C16H10Br2F4N6O2 (P-1): theory against experiment

Volume: calculated: r2SCAN+rVV10 10.94 Å³/atom | expt.: 11.88 Å³/atom (293 K, diffraction)